Simulation summary

DFT-HSE06 predicts that beta-Si₃N₄ (#176) has a calculated minimum direct energy gap of 5.987 eV. Measurements on Si3N4 (Fd-3m) find a band gap of 4.85 eV (powder, soft X-ray emission and absorption).

DFT-PBEsol predicts that SrLaGaO4 (I4mm) has a formation energy of -2.8 eV/atom.

DFT-PBE predicts that tetragonal Ag₂Se (#139) ((001) plane strained biaxially by +1%) (remark: without LO-TO splitting) has a highest optical phonon frequency at Γ of 74 cm⁻¹.

DFT (LDA) predicts that GaBi (R-3m) has a mean density of states in a window of roughly ±0.2 eV centred on E_F of 0.534 states/eV per atom and a total energy with respect to the CsCl structure type of 52.11 meV/atom.

PW91 predicts that HgSe2 (Pa-3) has a mean density of states in a window of roughly ±0.4 eV centred on E_F of 0.269 states/eV per atom.

HSE06@PBE predicts that a two-dimensional structure of GeInSbTe₄ has a calculated minimum direct energy gap of 1.058 eV.

DFT-PBE predicts that trigonal MnFeTe₂ (#164) (uniaxial [0001] strain of +0.5%) has a volume per atom of 20 A^3/atom.

revPBE+D3(BJ) gives a two-dimensional structure of ZnCl₂ (-1% in-plane biaxial strain) an electron affinity χ of 2.9 eV.